First-principles data

Compound; Symmetry; System; Functional; Volume per atom [Å³/atom]; observed
aluminium nitride; No. 136; -; GGA-PBEsol; 11; AlN (P63mc): volume = 10.43 Å³/atom (diffraction)
Co3FeMn4; No. 229; -; GGA-PBEsol; 11; -
AgMg2GaO4; I-42m; -; MS1; 13; -
Ir2VZn; No. 123; (001) plane strained biaxially by +2%; r2SCAN meta-GGA; 14; -
AsCuGa2Te2; No. 119; -; r2SCAN meta-GGA; 26; -
half-Heusler ZrIrAs; F-43m; -; MACE-MPA-0 (machine-learned potential); 19; -
BaSrCa2Sb2O; I4mm; -; rSCAN; 29; -
ordered Mg0.5Cd0.5S; No. 160; (0001) plane strained biaxially by +1.5%; GGA-PBEsol; 24; -